Calculated properties

With LDA+U, we obtain for InSr$_2$VO$_6$ (P4/mmm) a calculated band gap of 0.0 eV.
Calculations on FeCoNi2 (Cmmm) with GGA-PBE yield a calculated band gap of 0.0 eV.
Calculations on Au$_2$P$_3$ (C2/m) (at a pressure of 4.5 GPa) with DFT-LDA yield a calculated band gap of 0.0 eV.
With HSE, we obtain for Mg$_3$PAs (Cmme) (+2.4% axial strain in the [001] direction) a calculated band gap of 1.0 eV.
With optB88-vdW, we obtain for TiSi$_2$O$_6$ (C222) a calculated band gap of 4.2 eV.
Calculations on NbMoN$_2$ (P3m1) ([1-100]–[0001] shear strain: +1.5%) with GGA-PBE yield a calculated band gap of 0.0 eV.
With rVV10, we obtain for lanthanum disilicide (P4$_3$32) a calculated band gap of 0.0 eV. As measured, LaSi2 (I41/amd) has a band gap of 0 eV (a metal, no gap).
Calculations on Ge$_2$Si (C2/m) (at a pressure of 2 GPa) with HSE06@PBE yield a calculated band gap of 1.0 eV.
With LAK, we obtain for SiGe (P3m1) a calculated band gap of 1.0 eV. Experiment gives Si0.5Ge0.5 (alloy, amorphous) an optical gap of 1.43 eV (film, hydrogenated a-Si,Ge:H, about 50 at.% Ge, magnetron sputtered, Tauc plot).
With WC, we obtain for a sheet of HfZrNbSe6 a calculated band gap of 0.0 eV.
With RPBE+SOC, we obtain for Pb$_2$Bi (P6/mmm) a calculated band gap of 0.0 eV.
With HSE, we obtain for Ge4STe3 (Pm) (+4.5% biaxial strain in the (010) plane) (remark: doubtful: the cells may differ in a second way, such as a distortion that only some of them made, so their differences needn't come from the stated change) a calculated band gap of 0.7 eV.
Calculations on CaZnSi$_2$O$_6$ clinopyroxene with PBE0 yield a calculated band gap of 6.9 eV.
With GGA-PBEsol, we obtain for HfTiNbN$_3$ (P-3m1) (P-3m1 chemical order, 0% hetero-pairs) a calculated band gap of 0.0 eV.
Calculations on CaIn$_2$P$_2$ (P6$_3$/mmc) (in the SrIn$_2$P$_2$ lattice) with RPBE (remark: doubtful: the gap is so narrow that the bands may be crossed or inverted) yield a calculated band gap of 0.1 eV.
With HSE06@PBE, we obtain for Ga$_4$TeSe$_2$S (Cm) (under biaxial strain of -2.4% in the (001) plane) a calculated band gap of 0.8 eV.